We ran HSE06 on ZnMg$_2$BN$_3$ [P6$_3$/mmc, hexagonal] (-0.75% biaxial strain in the (0001) plane) and found that its atomic volume is 12.0 A^3/atom.
When KHCl$_2$ [I4/mcm, tetragonal] is calculated with rev-vdW-DF2, the atomic volume is 23.0 A^3/atom.
When Au$_4$AgCu$_3$Hf$_4$Mg$_4$ [P$\bar{4}$3m, cubic] is calculated with LDA, the N(E) within ~0.4 eV of E$_F$ is 0.472 states/eV per atom.
We ran PBEsol on Sn$_8$IrNi [C222, orthorhombic] and found that its ΔE$_f$ is -0.21 eV per atom.
We ran PBEsol on TiPb$_2$O$_3$F$_2$ [P4/nmm, tetragonal] and found that its calculated min. direct gap is 3.130 eV.
When Al$_2$In$_2$BP$_5$ [Cm, monoclinic] (-2.4% biaxial strain in the (010) plane) is calculated with evGW0@r2SCAN, the calculated E$_g$ is 1.44 eV.
We ran SCAN on NaCl-type CdTe (-1.5% biaxial strain in the (110) plane) and found that its calculated E$_g$ is 0.00 eV. In experiments on unstrained CdTe (phase not stated), the band gap is 1.5 eV (bulk crystal).
When Nb4W2CoNi [R-3m] (+2% biaxial strain in the (0001) plane) is calculated with PBEsol+DMFT, the largest instantaneous d-shell magnetic moment is 1.738 Bohr magnetons.
When β-Nb$_2$C (at 6 GPa) is calculated with r2SCAN, the relative volume change is -2.262 %.
We ran BEEF-vdW on Zn$_2$NiIr$_2$OsTa$_2$ [C222, orthorhombic] (C222 order) and found that its N(E) within ~0.4 eV of E$_F$ is 0.422 states/eV per atom.
We ran SG4 on NbP$_2$ [C2/m, monoclinic] (-2% biaxial strain in the (010) plane) and found that its atomic volume is 15.0 A^3/atom.
When C$_5$H$_8$NO$_3$PS [P2$_1$/c, monoclinic] (at 3 GPa) is calculated with r2SCAN+D3(BJ), the longest O bond length in the first coordination shell is 1.599 Å and the relative volume change is -10.99 %.
We ran PET-MAD-S 1.6 (machine-learned potential) on Pb$_6$AgBa [P4/mmm, tetragonal] and found that its atomic volume is 33.9 A^3/atom.
When Sn$_3$Si$_3$N$_8$ [Pm, monoclinic] is calculated with HSE06 (remark: doubtful: it includes the strain energy of another functional's geometry), the ΔE$_f$ is -0.35 eV per atom.
When Ta$_2$SnS$_2$Se$_4$ [P3m1, trigonal] is calculated with rev-vdW-DF2, the N(E) within ~0.2 eV of E$_F$ is 0.564 states/eV per atom.
We ran PBEsol on B8 MgTe (-1% uniaxial strain along [11-20]) and found that its calculated E$_g$ is 0.85 eV. Experiment gives unstrained MgTe (zincblende, F-43m) a band gap of 3.4 eV (direct, low temperature).
When TlSe-type InTe (+0.8% uniaxial strain along [001]) is calculated with HSE06, the calculated E$_g$ is 0.36 eV. As measured, unstrained InTe (tetragonal TlSe-type, I4/mcm) has a band gap of 0.4 eV (77 K, scanning tunnelling spectroscopy).
When Ru$_3$Nb$_2$Y [P4/mmm, tetragonal] is calculated with r2SCAN, the N(E) within ~0.2 eV of E$_F$ is 0.790 states/eV per atom.
When ScICl [P$\bar{1}$, triclinic] is calculated with rev-vdW-DF2, the atomic volume is 27.3 A^3/atom.
We ran PBEsol on IrB$_2$ [Pmmn, orthorhombic] (at 20 GPa) and found that its N(E) within ~0.2 eV of E$_F$ is 0.258 states/eV per atom.
We ran HSE06 on Ge$_7$Si [P$\bar{4}$m2, tetragonal] and found that its calculated min. direct gap is 1.164 eV.
When Ti2CoAg [I4/mmm] is calculated with PET-OMat-S (machine-learned potential), the ΔE$_f$ is 0.01 eV per atom.
We ran r2SCAN on MoKCs$_2$BrCl$_5$ [I4mm, tetragonal] and found that its atomic volume is 32.6 A^3/atom.
When Na$_2$LiF$_6$ [P321, trigonal] is calculated with r2SCAN, the atomic volume is 11.1 A^3/atom.